Calculated properties

[r²SCAN+U] ZnCr₂TcO₆ (space group No. 146): net spin moment = 0.30 Bohr magnetons per atom
[DFT (r2SCAN)] antiperovskite Ca₃SbN: volume = 22.8 A^3/atom [observed: volume = 22.87 Å³/atom (diffraction)]
[r²SCAN+rVV10] RbSnIBr₂ (space group No. 62): mass per unit volume = 4.26 g/cm3, E_compound − E_competing phases = 26 meV/atom, cohesion energy = 2.95 eV atom⁻¹
[DFT (r2SCAN)] TlSrBr3 (space group Pnma): net spin moment = 0.00 Bohr magnetons per atom